DFT results

Compound  Space group  System  Method  Remark  Result  observed
aragonite-type SrCO3  -  -  vdW-DF-cx, Reuss's bound, as under hydrostatic pressure  -  compression modulus 59 GPa  bulk modulus = 58 GPa (strontianite, isothermal, pressure derivative assumed 4, DAC compression)
layered Cs3Sb2I9  -  cell and ions relaxed in r2SCAN+rVV10  r2SCAN0  -  calculated direct gap E_g^dir 2.56 eV  -
B1 RbCl  -  -  revPBE  -  cell length a 6.881 Å  a = 6.553 Å (rock-salt)
rock-salt NaCl  Fm-3m, no. 225  using the r²SCAN-relaxed structure  hybrid DFT (HSE06)  on the structure from r²SCAN  ion-clamped dielectric constant 2.40  electronic permittivity = 2.2
YNi2B2C  I4/mmm  -  r2SCAN+rVV10  -  longitudinal wave velocity v_l 7.04 km s⁻¹; transverse sound velocity 3.65 km s⁻¹; characteristic Debye temperature Θ 547 K  Debye temperature = 501 K (single crystal, 77 K, from elastic constants, from ultrasonic single-crystal elastic constants)
Cs2Ba3(P2O7)2  P212121, no. 19  -  hybrid DFT (HSE06)  -  volume 18.0 A^3/atom  volume = 17.60 Å³/atom (296 K, diffraction)
pseudo-hollandite TlCr5Se8  -  -  DFT-PBE  -  E_form -0.54 eV per atom  -
c-BAs  -  -  DFT-PBEsol  -  E_form -0.04 eV per atom  -
InI  Cmcm  -  PBE0  -  calculated direct gap E_g^dir 2.43 eV  -
chalcopyrite CdGeP2  -  -  revPBE  -  volume 23.6 A^3/atom  volume = 22.15 Å³/atom (diffraction)
MnBr2  P-3m1, no. 164  -  rVV10  -  spin moment of manganese 4.37 Bohr magnetons  ordered moment = 5 μB (CdI2 type, for Mn)
spinel Si3N4  -  -  DFT (r2SCAN)  -  E_coh 5.86 eV per atom  Si3N4 (α, P31c): cohesive energy = 3993.2 kJ/mol
Ce7Ni3  P63mc, no. 186  -  revPBE  -  compression modulus 40 GPa  bulk modulus = 24.6 GPa (298 K, isothermal)
cubic Rb2S  -  -  revTPSS  -  cell length a 7.811 Å  a = 7.67 Å (C1 (fluorite type))
delafossite CuInO2  R-3m  -  revTPSS  -  calculated direct gap E_g^dir 0.77 eV  -
Cs2PdSe8  I41/acd  -  vdW-DF2  -  calculated energy gap 0.93 eV  -